Computed values

Task: estimate the SevenNet-0 (machine-learned potential) result for wurtzite boron phosphide ((11-20) plane strained biaxially by -1.2%).
Answer: V/N 12 A^3/atom
When unstrained BP (F-43m) is measured, the volume is 11.68 Å³/atom (diffraction).

Task: estimate the LDA result for ScAlP2 (scandium aluminum phosphide) [P3m1, #156].
Answer: V/N 22 A^3/atom

Task: estimate the PBE result for GaBP2 [P-4m2, #115] (at p = 4.5 GPa).
Answer: V/N 15 A^3/atom

Q: What does LDA give for SrAs2O6 [P-31m]?
A: The V/N is 12 A^3/atom.

Q: What does LDA give for BAl2P2As [I-4m2]?
A: The V/N is 18 A^3/atom.

Task: estimate the LDA result for antifluorite sodium telluride.
Answer: V/N 30 A^3/atom
In the lab, it shows a volume of 32.60 Å³/atom (diffraction).

Task: estimate the PBEsol result for Al2PSb [P-4m2, #115] ([001] axis strained uniaxially by -0.75%).
Answer: V/N 24 A^3/atom

Q: What does BLYP give for GaAlN2 (gallium aluminum nitride) [R-3m, #166]?
A: The V/N is 10 A^3/atom.